| Compound | Symmetry | System | experiment | Method | Remark | Result |
|---|---|---|---|---|---|---|
| monoclinic CoCu | P2/m | - | - | PET-OMat-S (machine-learned potential) | - | wavenumber of the lowest-lying optical phonon at the Brillouin zone centre (negative if imaginary) 99.48 cm-1 |
| rhombohedral ordered AlP0.75As0.25 | R3m | point defect Te_{P} (site 2 of 3), 1 out of 12 | - | HSEsol | doubtful | calculated largest energy gap near the Fermi level 1.338 eV; net μ_spin per cell 0.000 Bohr magnetons; largest atomic spin magnetic moment 0.000 Bohr magnetons |
| monoclinic ordered Hf0.5Ti0.5O2 | C2/m | neutral point defect V_{O} (site 2 of 4), calculated in a cell of 36 atoms | - | DFT (PBEsol) | - | average outward movement of the atoms coordinating the defect site 0.013 Å; maximum host-atom displacement 0.120 Å |
| KCaCO3F | - | slab cut parallel to the (11-20) plane, roughly 8 Å in thickness, outermost O sites occupied by S | - | r2SCAN+rVV10 | - | electron affinity (EA) 1.9 eV |
| trigonal MoWSe3Te | P3m1 | - | - | PBE+D3(BJ) | - | a 3.328 Å; cell parameter along the c axis 25.94 Å |
| Ge2CrMoTe6 | - | two-dimensional crystal | - | DFT (PBE) | - | average nearest-neighbor distance 2.622 Å; vertical height h between the lowest and highest atoms 3.480 Å; a 6.961 Å; average distance from Cr to its 6 nearest neighbors 2.784 Å; average distance from Mo to its 6 nearest neighbors 2.833 Å |
| NbWSe3Te | P3m1 | I substituting for Se (site 2 of 3), 1 in 12 | - | r2SCAN+D3(BJ) | doubtful: the average over energy may be far from the value at the Fermi level itself, and can even change the other way | density of states N(E) averaged over approximately E_F ± 0.4 eV 0.293 states/eV per atom |
| Sr2VTaO6 | P4/mmm | - | - | DFT (PBE) | - | a 5.665 Å; cell parameter along the c axis 3.985 Å; mass density 6.533 g cm⁻³; average nearest-neighbor distance 2.154 Å; average distance from Sr to its 12 nearest neighbors 2.828 Å |
| trigonal C2As2Te | P-3m1 | two-dimensional crystal, 1L | - | PBE+D3(BJ) | - | cleavage energy 0.7 J m⁻² |
| rock-salt ZrN | Fm-3m | neutral point defect V_{Zr}, 32-atom supercell, Zr-rich conditions | - | DFT (PBEsol) | - | ΔE_f 3.6 eV |
| cubic MgO(1 1 0) slab | Fm-3m | 13.5 Å thick film | MgO (Fm-3m): mean surface energy = 1.2 J/m² (approximate experimental value) | LAK | doubtful: it includes the strain energy of another functional's geometry | γ_surf 2.4 J m⁻² |
| Al3GaP4 | P-43m | - | - | DFT (PBE) | - | V/N 21 Å^3/atom |
| cubic RuCuAl(1 1 0) slab | F-43m | 6.0 Å thick film | - | PW91 | doubtful: it includes the strain energy of another functional's geometry | γ_surf 1.4 J m⁻² |
| trigonal Ti2HfCN2(10-10) slab | P-3m1 | 10.6 Å thick film | - | MACE-MPA-0 (machine-learned potential) | - | γ_surf 2.9 J m⁻² |
| SnGe2C3 | Imm2 | (010) surface, 20.0 Å film, hydrogen-capped | - | DFT (r2SCAN) | - | electron affinity (EA) 2.5 eV |
| orthorhombic TiCoCu2(1 1 0) slab | Pmmm | 6.5 Å thick film | - | DFT (PBE) | - | workfunction 4.4 eV |
| hexagonal Ta2WMoN4 | P-6m2 | neutral point defect V_{Mo}, vs. pure elements, 32 atoms/cell | - | SevenNet-0 (machine-learned potential) | - | ΔE_f 0.9 eV |
| orthorhombic perovskite LaScO3(1 0 0) slab | - | 5.8 Å thick film | - | DFT (PBEsol) | - | average nearest-neighbor distance 2.069 Å; slab thickness between the outermost nuclei 4.677 Å; smallest interatomic separation 1.975 Å |
| trigonal ordered Bi2Se0.5S0.5 | P-3m1 | neutral point defect V_{S}, vs. pure elements, 36 atoms/cell | - | PBE+D3(BJ) | - | ΔE_f 1.2 eV |
| tetragonal LiCaMg2(1 1 0) slab | P4/mmm | 7.7 Å thick film | - | DFT (PBEsol) | doubtful | density of states N(E) averaged over approximately E_F ± 0.2 eV 0.809 states/eV per atom |
| face-centered cubic Pt | - | - | volume = 15.09 Å³/atom (diffraction) | DFT (PBEsol) | - | V/N 15 Å^3/atom |
| rhombohedral SnGe4SeTe4(11-20) slab | R3m | 6.3 Å thick film | - | TPSS | - | IP 4.7 eV |
| InGaSe2 | P63mc | sheet, 1 layer | - | PBE+D3(BJ) | - | cleavage energy 0.3 J m⁻² |
| tetragonal YNi2B2C(1 0 0) slab | I4/mmm | 3.5 Å thick film | - | RPBE | doubtful: it includes the strain energy of another functional's geometry | γ_surf 1.9 J m⁻² |